Experimentally, ZnTe (P63mc) has a volume of 27.59 Å³/atom (diffraction). Calculations on hexagonal zinc telluride [P63mc, no. 186] with r2SCAN yield a volume of 29 Å³ per atom. With B3LYP, we obtain for Sn11Ge12TeO48 [Cmmm] a volume of 11 Å³ per atom. With r2SCAN, we obtain for UPt6Al [Cmmm, no. 65] a volume of 16 Å³ per atom. With r²SCAN+rVV10, we obtain for CdZnIn4Se8 [F-43m, no. 216] a volume of 25 Å³ per atom. Calculations on Na3Dy4CuPd24O32 [Imm2, no. 44] with r2SCAN yield a volume of 12 Å³ per atom. With r2SCAN, we obtain for ZrAl2 (zirconium dialuminide) [Cmmm, no. 65] a volume of 18 Å³ per atom. With rev-vdW-DF2, we obtain for NaYS4 [P4/nbm, no. 125] a volume of 20 Å³ per atom. Calculations on ordered WSe1.5S0.5 [Pnma, no. 62] with r2SCAN yield a volume of 21 Å³ per atom. With r2SCAN, we obtain for Mo2SiC [P63/mmc, no. 194] a volume of 13 Å³ per atom. Calculations on Na26Li2Mg24RhBi25 [P4, no. 75] with r²SCAN+rVV10 yield a volume of 28 Å³ per atom. Calculations on LiSc4Fe3Ir8 [Pm-3m] with r2SCAN yield a volume of 15 Å³ per atom. Calculations on NaYAgScO4 [P21/m, no. 11] with r2SCAN yield a volume of 14 Å³ per atom. With r²SCAN+rVV10, we obtain for Sr4ThO4N [I4/mmm, no. 139] a volume of 17 Å³ per atom. With r2SCAN, we obtain for SrCe2O4 [Cmcm, no. 63] a volume of 17 Å³ per atom. With r2SCAN, we obtain for K2SrIn3B4SbN4 [P3m1, no. 156] a volume of 23 Å³ per atom. With LAK, we obtain for Sr8Zn15SiP16 [P3m1, no. 156] a volume of 21 Å³ per atom.